First-principles data

PBEsol predicts that ordered In0.5Ga0.5Se in No. 23 (+0.75% biaxial strain in the (001) plane) has a mean atomic volume of 25 Å3/atom.
rigid-ion Morse (force field) gives SnSiO4 in Cmmm (+0.75% biaxial strain in the (010) plane) a mean atomic volume of 10 Å3/atom.
PBE predicts that Sn3S2Se in No. 164 has a mean atomic volume of 26 Å3/atom.
PBEsol predicts that RhCo3 in No. 187 has a mean atomic volume of 11 Å3/atom.
PBEsol predicts that ScGa3O6 in No. 8 (+1% biaxial strain in the (001) plane) has a mean atomic volume of 11 Å3/atom.
SevenNet-0 (machine-learned potential) gives L12 FeNi3 in Pm-3m (+0.5% uniaxial strain along [001]) a mean atomic volume of 11 Å3/atom. In experiments on unstrained FeNi3 (Pm-3m), the volume is 11.14 Å³/atom (diffraction).
LDA predicts that MgCdS2 in I-42d has a mean atomic volume of 23 Å3/atom.
r²SCAN predicts that Ba2SrSn3O9 in No. 123 has a mean atomic volume of 14 Å3/atom.
LDA predicts that Sr2MgIrO6 in No. 225 has a mean atomic volume of 12 Å3/atom.
PW91 gives wurtzite ZnS in P63mc a mean atomic volume of 20 Å3/atom. Experimentally, it has a volume of 19.81 Å³/atom (diffraction).
PBE+D3(BJ) gives WMoS4 in R3m (+1.5% uniaxial strain along [1-100]) a mean atomic volume of 17 Å3/atom.
LDA gives ordered In0.8Al0.2Sb in No. 160 a mean atomic volume of 33 Å3/atom.
r²SCAN gives Cd5MgTe6 in No. 12 a mean atomic volume of 28 Å3/atom.
PBE predicts that MnS in No. 216 (at 2 GPa) has a mean atomic volume of 22 Å3/atom. As measured, MnS (F-43m) at ambient pressure has a volume of 21.95 Å³/atom (diffraction).
CHGNet 0.3.0 (machine-learned potential) gives Nb2Mo5 in Fmmm (-1% uniaxial strain along [100]) a mean atomic volume of 16 Å3/atom.
PBE+D3(BJ) gives 1T-TiSe2 in P-3m1 a mean atomic volume of 21 Å3/atom. Experimentally, TiSe2 (P-3m1) has a volume of 21.60 Å³/atom (diffraction).